First-principles data

YTi4N6 (C2) was studied in r2SCAN, where its V/N equals 11.2 Å3/atom.
Within r2SCAN, AgIn₃Sb₂Te₂ (P-4m2, tetragonal) is found to have a V/N of 34.7 Å3/atom.
Within HSE06+D3, BeCu₂GeTe₄ (I-42m, tetragonal) is found to have a V/N of 24.4 Å3/atom.
Within r2SCAN+rVV10, CdI2-type zirconium diselenide is found to have a V/N of 25.6 Å3/atom.
Within r2SCAN+rVV10, Al₂AsSb (I-42d, tetragonal) is found to have a V/N of 25.8 Å3/atom.
CsF₃Na₂ (Immm, orthorhombic) was studied in r2SCAN, where its V/N equals 17.3 Å3/atom.
Within r2SCAN, L21 AlCo₂Nb is found to have a V/N of 13.1 Å3/atom.
In the lab, MnB (Pnma) shows a volume of 8.58 Å³/atom (diffraction). Within r2SCAN, β-manganese monoboride is found to have a V/N of 8.3 Å3/atom.
BaMgO₆SrTe (P4/nmm, tetragonal) was studied in r2SCAN, where its V/N equals 12.9 Å3/atom.
YZrGa (I4/mmm) was studied in r2SCAN, where its V/N equals 23.7 Å3/atom.
NiCrTiS4 (Imma) was studied in r2SCANh, where its V/N equals 17.4 Å3/atom.
Within r2SCAN, LiPb₄Rb₃ (Cmcm, orthorhombic) is found to have a V/N of 39.6 Å3/atom.
AuBaMg₄ (Pmma, orthorhombic) was studied in r2SCAN, where its V/N equals 27.1 Å3/atom.
When Al4C3 (R-3m) is measured, the volume is 11.42 Å³/atom (diffraction). Within r2SCAN+rVV10, rhombohedral aluminium carbide is found to have a V/N of 11.4 Å3/atom.
MnNa₂S₄Ti (P2/m, monoclinic) was studied in HSE06, where its V/N equals 19.0 Å3/atom.
Within r2SCAN+rVV10, SrH2Cl4 (Fddd) is found to have a V/N of 22.0 Å3/atom.
F₅GeLi (C2/c, monoclinic) was studied in r2SCAN, where its V/N equals 12.2 Å3/atom.
Within r2SCAN+rVV10, BiCa₃P (Pm-3m, cubic) is found to have a V/N of 31.2 Å3/atom.
Within r2SCAN, Ag2BeSnSe4 (I-4) is found to have a V/N of 24.5 Å3/atom.
Within r2SCAN, N₄Ti₆Zn (P6₃/mmc, hexagonal) is found to have a V/N of 11.5 Å3/atom.
C₄Ta₃Ti (Pm-3m, cubic) was studied in r2SCAN, where its V/N equals 10.9 Å3/atom.
Within r2SCAN, GaSr₄Zn₃ (Pmm2, orthorhombic) is found to have a V/N of 31.2 Å3/atom.
Within r2SCAN, Ba₃I₈Sr (I4/mmm, tetragonal) is found to have a V/N of 46.9 Å3/atom.
Fe8Pt (I4/mmm) was studied in r2SCAN, where its V/N equals 12.2 Å3/atom.